Calculated properties

crystal  space group  case  method  remark  result  experimental value
orthorhombic Zn6S3SeTe2  Pmm2, #25  -  GGA-PBEsol  -  hole mass (harmonic mean over directions) 0.249 m_e  -
tetragonal strontium metaniobate (SrNb2O6)  P4/mmm, #123  -  GW (G₀W₀@PBE)  -  theoretical smallest direct gap 3.303 eV  SrNb2O6 (P21/c): band gap = 4.18 eV (powder, UV-vis diffuse reflectance absorption edge)
tetragonal Ni2Fe3  P4/mmm, #123  biaxially strained by +2% in the (001) plane  GGA-PBEsol  doubtful  energy relative to the unstrained cell 6.457 meV/atom  -
monoclinic BiSbSeTe2  Cm, #8  uniaxial strain ε = -1.6% along [100]  PBE+D3(BJ)  -  energy relative to the unstrained cell 0.831 meV/atom; uniaxial stress, positive in tension -0.544 GPa  -
TaIrAl2  I-4m2  on the lattice of TaNiAl2  GGA-PBE  -  theoretical band gap 0.00 eV  -
tetragonal ZnSnO2  P4mm, #99  at p = 4 GPa  HSE06@PBE  -  theoretical smallest direct gap 1.579 eV  -
monoclinic VTi2Hf2N5  C2/m, #12  biaxially strained by -1% in the (001) plane  r²SCAN  -  lattice constant a 10.10 Å; lattice constant b 3.045 Å; lattice constant c 7.555 Å; density 9.366 g/cm³; mean distance to the nearest neighbour 2.078 Å; shortest distance from Hf to its first shell of neighbours 2.109 Å  -
orthorhombic Ge2BiSb3S8  C222, #21  -  HSE  doubtful: the step to a band edge, which was taken from another method's bands, may not hold here  theoretical band gap 0.00 eV  -
hexagonal PbGe  P63mc, #186  -  GGA-PBEsol  -  density of states within about 0.2 eV of the Fermi level 0.165 states/eV per atom  -
trigonal In3P2As  P3m1, #156  -  HSE  -  theoretical smallest direct gap 0.802 eV  -
BaSrZr2O6  P4/mmm  -  rSCAN  -  electron effective mass 0.51 electron masses  -
monoclinic NiPdSi2  Pm, #6  -  MACE-MPA-0 (machine-learned potential)  -  formation energy -0.51 eV per atom  -
hexagonal bismuth tellurochloride (BiTeCl)  P63mc, #186  -  LDA  -  volume 30.6 Å³ per atom  -
Sn2GeSi3N8  Pm  -1% biaxial strain in the (010) plane  GGA-PBE  doubtful  hole mass (harmonic mean over directions) 2.327 m_e  -
C14 Laves phase Fe2Ti  -  -  PET-OMat-S (machine-learned potential)  -  volume 12.7 Å³ per atom  volume = 12.89 Å³/atom (diffraction)
trigonal Re2Mo2SSe7  P3m1, #156  at p = 6 GPa  r²SCAN+D3(BJ)  -  volume 18.2 Å³ per atom  -
tetragonal Cd2Zr  I4/mmm, #139  biaxially strained by -3% in the (001) plane  GGA-PBEsol  -  density of states within about 0.2 eV of the Fermi level 0.652 states/eV per atom; mean Fermi velocity 5.682 10⁵ m/s; mean in-plane stress, positive in tension -2.917 GPa  -
rhombohedral AlGaIr4Be2  R-3m, #166  biaxially strained by +1.6% in the (0001) plane, cell otherwise fixed  GGA-PBEsol  -  density of states within about 0.2 eV of the Fermi level 0.278 states/eV per atom; energy relative to the unstrained cell 10.88 meV/atom; mean in-plane stress, positive in tension 8.754 GPa  -
cubic SnTaSr2O6  Fm-3m, #225  -  r²SCAN  -  density of states within about 0.2 eV of the Fermi level 0.193 states/eV per atom  -
trigonal ZnCdTe2  P3m1, #156  -  GGA-PBE  -  density 5.463 g/cm³; mean distance to the nearest neighbour 2.731 Å; lattice constant a 4.512 Å; lattice constant c 7.464 Å; mean distance from the Te site to its 4 nearest neighbours 2.777 Å  -
monoclinic NiCdMg4O6  P2/m, #10  -  LDA  -  magnetic moment 0.17 μB per atom  -
tetragonal barium indium tantalate (Ba2InTaO6)  P4/mmm, #123  -  GGA-PBE  doubtful  electron effective mass 0.44 electron masses  -
trigonal Ni6Co2Si3Ge  P3m1, #156  at p = 10 GPa  GGA-PBEsol  -  lattice constant a 3.840 Å; lattice constant c 9.695 Å; density 8.410 g/cm³; mean distance to the nearest neighbour 2.280 Å; shortest distance from Si to its first shell of neighbours 2.219 Å; longest distance from Si to its first shell of neighbours 2.556 Å  -
hexagonal zinc telluride (ZnTe)  P63mc, #186  -  GGA-PBEsol  -  formation energy -0.40 eV per atom  ZnTe (F-43m): formation enthalpy = -120 kJ/mol, or -0.61 eV/atom (298 K, thermochemical tables)